PBEsol run on VFe (#65) finished: volume = 11.6 Å³/atom; vs measured: VFe (Pm-3m): volume 12.32 Å³/atom (diffraction)
PBE run on W (Fm-3m) finished: volume = 16.4 Å³/atom; vs measured: W (Im-3m): volume 15.85 Å³/atom (diffraction)
PBE run on CaIn2SbP (#186) finished: volume = 29.2 Å³/atom
PBE run on BiScAl2O6 (I-42m) finished: volume = 10.4 Å³/atom